First-principles data

At the PBE+D3(BJ) level, ordered HfS1.75Se0.25 (space group P3m1, trigonal) shows a lowest zone-center optical phonon frequency (negative if imaginary) of 57.50 1/cm.

According to revPBE+D3(BJ), Ga7N4P3 (space group R3m, rhombohedral) has a calculated VBM–CBM gap of 0.00 eV.

At the non-SCC DFTB (tight binding) level, β-quartz silicon(IV) oxide shows a relative energy E_rel (reference: Cc structure) of -2.97 meV/atom.

According to SevenNet-l3i5+D3(BJ) (machine-learned potential), WMoS2Se2 (space group P-6m2) has a C44 of 7.72 GPa.

At the DFT (PBEsol) level, ordered Sc0.5In0.5N (space group R-3m, rhombohedral) (under 12 GPa) (remark: without LO-TO splitting) shows a highest-frequency Γ mode without LO–TO splitting of 623 1/cm.

At the DFT (PBE) level, ordered Ga0.5Al0.5Sb0.75As0.25 (space group R3m, rhombohedral) (ε_biax = +1% in the (11-20) plane) shows a strain perpendicular to the (11-20) plane of -0.545 %.

According to revPBE, Ba3Mn2Se8 (space group R-3m, rhombohedral) has a net spin moment of 0.31 Bohr magnetons per atom.

According to GW (G0W0 from PBE), Ruddlesden-Popper barium orthoplumbate has a calculated VBM–CBM gap of 2.15 eV. Experiment gives it a band gap of 1.7 eV (tetragonal, powder).

According to DFT (PBEsol), LiCaGa (space group P-6m2, hexagonal) (in the LiCaSn lattice) (remark: doubtful) has an average DOS within approximately ±0.2 eV of the Fermi level of 0.834 states/eV per atom.

At the PW91 level, Li4AgCl5 (space group Immm) shows a formation enthalpy of -1.79 eV/atom.

At the SevenNet-l3i5 (machine-learned potential) level, Cd4HfSnO8 (space group P2/m) shows a volume of 13.3 Å³ per atom.

According to DFT (PBE), YPt2CdP (space group P4/nmm) has a volume of 19.8 Å³ per atom.

At the MACE-MPA-0 (machine-learned potential) level, LuSc6AlN8 (space group Pmm2, orthorhombic) (remark: without LO-TO splitting) shows a highest-frequency Γ mode without LO–TO splitting of 646 1/cm.

According to HSE06@PBE, alpha-Ga2O3 (space group R-3c) (-2.4% biaxial strain in the (0001) plane) has a calculated smallest direct gap of 5.052 eV. Measurements on unstrained Ga2O3 (α (corundum), R-3c) find a smallest direct gap of 5.3 eV.

At the DFT (PBE) level, ordered Ba0.5Sr0.5ZrO3 (space group Cmcm, orthorhombic) (ε_biax = +1.6% in the (001) plane) shows a me* of 0.62 mₑ.

According to LDA+SOC, L12 PdCu3 (space group Pm-3m) has a volume of 11.8 Å³ per atom. Experimentally, it has a volume of 12.56 Å³/atom (diffraction).

At the rSCAN level, a freestanding sheet of ordered Sn0.5Ge0.5Bi2Te4 (uniaxially strained by +2% along a shortest lattice vector) shows an IP of 5.16 eV.

At the r2SCAN meta-GGA level, ordered Ta0.2Nb0.8N (space group C2/m, monoclinic) shows a lattice parameter a of 10.41 Å, a unit-cell parameter b of 3.066 Å, a c-axis length of 7.762 Å, a theoretical density of 9.542 g/cm³, an average nearest-neighbour interatomic distance of 2.165 Å and a β (conventional cell) of 119.0 deg.

At the PBE0 level, rocksalt common salt (space group Fm-3m, cubic) shows a calculated smallest direct gap of 7.213 eV. Measurements on it find a band gap of 9.0 eV (approximate value).

At the PET-OMat-S (machine-learned potential) level, PdNi2 (space group P63/mmc, hexagonal) shows a volume of 12.7 Å³ per atom.

According to DFT (PBEsol), HfWCo (space group Fmmm) (+1.5% biaxial strain in the (100) plane) has an average DOS within approximately ±0.2 eV of the Fermi level of 0.810 states/eV per atom and a mean in-plane normal stress in the tension-positive convention of 5.617 GPa.

At the DFT (PBE) level, ordered SnS0.5SeTe0.5 (space group P3m1, trigonal) (remark: doubtful: it includes the strain energy of another functional's geometry) shows a formation enthalpy of -0.07 eV/atom.

According to DFT (PBEsol), Rh (elemental rhodium) (space group Fm-3m, cubic) has a volume of 13.5 Å³ per atom. Measurements on Rh (Fm-3m) find a volume of 13.75 Å³/atom (diffraction).

At the GFN1-xTB (tight binding) level, zinc-blende AlP (space group F-43m) shows a volume of 21.5 Å³ per atom.

According to DFT (PBEsol), LiVF3 (space group R-3, rhombohedral) (ε_biax = -3% in the (0001) plane) has a volume of 9.7 Å³ per atom.

According to DFT-LDA, CoPd2NiGe4 (space group Pm, monoclinic) (under 6 GPa) has a volume of 13.6 Å³ per atom.

At the DFT (PBEsol) level, Rb2SnF6 (space group P-3m1) shows a volume of 16.9 Å³ per atom.

At the r2SCAN meta-GGA level, SrGeTeS6 (space group P312, trigonal) shows a hole effective mass (harmonic mean over directions) of 1.791 mₑ.

According to PBE+D3(BJ), ordered WS1.25Se0.75 (space group Pm, monoclinic) (ε_biax = +3% in the (001) plane) has a me* of 0.44 mₑ.

At the MACE-MPA-0 (machine-learned potential) level, GeSi2 (space group P-3m1, trigonal) (+3.6% biaxial strain in (0001), no Poisson relaxation) shows a lowest zone-center optical phonon frequency (negative if imaginary) of 80.60 1/cm.

At the MACE-MPA-0+D3(BJ) (machine-learned potential) level, ordered InP0.375As0.625 (space group P2, monoclinic) shows a lowest zone-center optical phonon frequency (negative if imaginary) of 50.92 1/cm.

At the PET-OMat-S (machine-learned potential) level, YCd3 (space group Fm-3m) (at 3 GPa) shows a volume of 22.1 Å³ per atom. Experimentally, YCd3 (Fm-3m) at ambient pressure has a volume of 25.45 Å³/atom (diffraction).